Within WC, Y5Pb2O12 in C2/m is found to have a density of states within about 0.4 eV of the Fermi energy of 0.764 states/eV per atom. GeSiCSn in R3m was studied in DFT (PBEsol), where its enthalpy of formation equals 0.36 eV/atom. Ti2Mo2Cu in I4/mmm was studied in DFT (r2SCAN), where its mass density equals 7.696 g cm⁻³, its mean NN distance equals 2.678 Å, its a equals 3.137 Å, its unit-cell parameter c equals 15.40 Å and its average distance from the Cu site to its 8 nearest neighbors equals 2.677 Å. V2Se in P4/nmm was studied in DFT (LDA), where its mean atomic volume equals 15.1 Å^3/atom. BaSr2CaTe4 in P2/m was studied in hybrid DFT (HSE06), where its calculated energy band gap equals 2.37 eV. Within DFT (r2SCAN), Cd2B in P-3m1 (remark: doubtful: two programs disagree under PBEsol) is found to have a unit-cell parameter c of 11.15 Å. K2CaCdBiSb in I2_12_12_1 was studied in DFT (PBEsol), where its mean atomic volume equals 34.4 Å^3/atom. Within SevenNet-l3i5 (machine-learned potential), Sc2PbSnO6 in R3 (ε_biax = +2% in the (0001) plane) is found to have a mean atomic volume of 13.7 Å^3/atom. Within HISS+SOC, MgY3C in Pm-3m is found to have a calculated energy band gap of 0.00 eV. Cs2TiF4Cl2 in C2/m (ε_biax = -0.8% in the (001) plane) was studied in DFT (PBEsol), where its calculated energy band gap equals 3.41 eV. InGa4As2Sb3 in Imm2 (+2% (001) biaxial strain, out-of-plane dimension fixed) was studied in hybrid DFT (HSE06), where its calculated energy band gap equals 0.23 eV. Sr2ZnCd3Pb2Si2 in C2 was studied in hybrid DFT (HSE06), where its enthalpy of formation equals -0.19 eV/atom. ZrSiO4 in P63mc was studied in GW (G0W0 from HSE06), where its calculated energy band gap equals 7.44 eV. Experimentally, ZrSiO4 (I41/amd) has a band gap of 7.1 eV (estimate from synchrotron-excited luminescence spectra). Pb3SiO6 in R-3 was studied in DFT (r2SCAN) (remark: without LO-TO splitting), where its highest Γ-point phonon frequency equals 704 cm⁻¹. Within DFT (r2SCAN), Pb2SnSe2Te in P-3m1 (+4.5% (10-10) biaxial strain, out-of-plane dimension fixed) (remark: without LO-TO splitting) is found to have a highest Γ-point phonon frequency of 128 cm⁻¹. Co2GaGe in Fm-3m was studied in DFT (PBEsol), where its elastic constant C12 equals 152.0 GPa, its elastic constant C44 equals 60.22 GPa, its maximum spin magnetic moment on a single atom equals 0.641 μ_B, its Hill-averaged Poisson ratio equals 0.358, its polycrystalline P-wave velocity equals 5.416 km s⁻¹ and its polycrystalline shear wave velocity equals 2.545 km s⁻¹. In3Al3P2Sb4 in P3m1 (on the lattice of Ga3Al3P2Sb4) was studied in hybrid DFT (HSE06), where its calculated energy band gap equals 0.36 eV. Within DFT (PBEsol), Mg2ScTaO6 in R3 (+0.75% biaxial strain in the (0001) plane) is found to have a static dielectric constant κ of 19.7. Within vdW-DF-cx, defect chalcopyrite cadmium aluminum selenide is found to have an enthalpy of formation of -0.83 eV/atom. Within AM05, RuRh3Ga4 in P4/mmm is found to have an enthalpy of formation of -0.65 eV/atom. Within MACE-MPA-0 (machine-learned potential), Ba2AlBiO6 in Fm-3m is found to have a lowest Γ-point phonon frequency excluding acoustic modes (imaginary reported as negative) of 94.53 cm⁻¹. TiPt2S2Se4 in P3m1 (-1.5% (0001) biaxial strain, out-of-plane dimension fixed) was studied in DFT (LDA), where its calculated energy band gap equals 0.00 eV. Within DFT (LDA), L12 PtPd3 (remark: without LO-TO splitting) is found to have a highest Γ-point phonon frequency of 232 cm⁻¹. LiThNSe in R-3m was studied in PBE0-1/3, where its lowest Γ-point phonon frequency excluding acoustic modes (imaginary reported as negative) equals 85.41 cm⁻¹. LaAlSi in P-6m2 (lattice parameters set to LaAlGe values) was studied in DFT (LDA), where its lowest Γ-point phonon frequency excluding acoustic modes (imaginary reported as negative) equals 100.5 cm⁻¹. Ca2Zn2GeSn in P-6m2 was studied in optB88-vdW, where its density of states within about 0.2 eV of the Fermi energy equals 0.169 states/eV per atom. Within hybrid DFT (HSE06), Sc4TiO8 in C2/m is found to have a calculated energy band gap of 4.50 eV. Within DFT (LDA), NiAgBi4 in P4/mmm is found to have a lowest Γ-point phonon frequency excluding acoustic modes (imaginary reported as negative) of 42.74 cm⁻¹. Within DFT (PBEsol), CsCaLaI6 in P312 is found to have an enthalpy of formation of -1.76 eV/atom. Within HSE06+D3(BJ), Ti2CCl2 in P-3m1 is found to have a lowest Γ-point phonon frequency excluding acoustic modes (imaginary reported as negative) of 154.4 cm⁻¹. Within DFT (r2SCAN), Cs2MgZnAg2Se4 in C222 is found to have a mass density of 4.928 g cm⁻³, a mean NN distance of 2.748 Å, an a of 6.254 Å, a lattice parameter b of 14.52 Å, a unit-cell parameter c of 6.583 Å and a mean Mg–neighbor distance (4 nearest neighbors) of 2.586 Å. BaAg2SnS4 in I222 was studied in hybrid DFT (HSE06), where its a equals 6.857 Å, its lattice parameter b equals 7.269 Å, its unit-cell parameter c equals 8.229 Å, its mass density equals 4.859 g cm⁻³, its mean NN distance equals 2.534 Å and its shortest bond length from Sn to its first coordination sphere equals 2.397 Å. As measured, it has a = 6.885, b = 7.122, c = 8.136 Å (single crystal, single-crystal X-ray diffraction, on the paper's own axes) and a density of 5.003 g/cm³ (orthorhombic, single crystal, X-ray density).